Computed values

With PET-MAD-S 1.6 (machine-learned potential), we obtain for cubic CaB6 (calcium boride) [Pm-3m, no. 221] (fixed BaB6 cell) a bulk elastic modulus of 118 GPa. In experiments on unstrained CaB6 (Pm-3m), the bulk modulus is 170 GPa (powder, synchrotron XRD in a diamond anvil cell at room temperature).

Calculations on monoclinic Pt-Pd-Ni compound PtPd2Ni6 [C2/m, no. 12] with EAM (force field) yield a bulk elastic modulus of 173 GPa.

Calculations on hexagonal Cd-Zn compound CdZn5 [P-62m, no. 189] with PET-OMat-S (machine-learned potential) yield a bulk elastic modulus of 59 GPa.

With MACE-MPA-0 (machine-learned potential), we obtain for tetragonal Mn-Fe-Pt compound Mn2Fe3Pt5 [P4/mmm, no. 123] (remark: not the ground state) a bulk elastic modulus of 199 GPa.

With r2SCAN meta-GGA, we obtain for orthorhombic Zr-Rh-Ga compound ZrRhGa [Pnma, no. 62] a bulk elastic modulus of 158 GPa.

With DFT (PBEsol), we obtain for cubic CsGaCl3 (cesium gallium chloride) [Fm-3m, no. 225] a bulk elastic modulus of 25 GPa.

Calculations on monoclinic Li-Zn compound Li9Zn2 [C2/m, no. 12] with MACE-MPA-0 (machine-learned potential) yield a bulk elastic modulus of 23 GPa.

With PET-MAD-S 1.6 (machine-learned potential), we obtain for monoclinic WMo2IrO8 (tungsten molybdenum iridium oxide) [P2/m, no. 10] a bulk elastic modulus of 249 GPa.